First-principles data

With GGA-PBEsol, we obtain for a nanosheet of BiSbS3 (constrained to the BiSbSe3 lattice) (remark: without LO-TO splitting) a highest optical phonon frequency at Γ of 252 cm^-1.
With PET-MAD-S 1.6+D3(BJ) (machine-learned potential), we obtain for Ruddlesden-Popper Sr2TiO4 (space group I4/mmm) (remark: without LO-TO splitting) a highest optical phonon frequency at Γ of 571 cm^-1. In experiments on it, the highest zone-centre phonon is 578 cm⁻¹ (powder, Raman).